When Sn0.1Ge0.9 (alloy, Fd-3m) is measured, the smallest direct gap is 0.53 eV (film, 59 nm, 82 K, photovoltage spectroscopy). Calculations on ordered Sn0.1Ge0.9 (Imm2) (pressure: 2 GPa) with PBE+D3 yield a calculated band-gap energy of 0.00 eV.

With DFT-PBEsol, we obtain for zirconium germanate (ZrGeO4) (Cmmm) (at the lattice parameters of TiGeO4) a static k value of 19.2.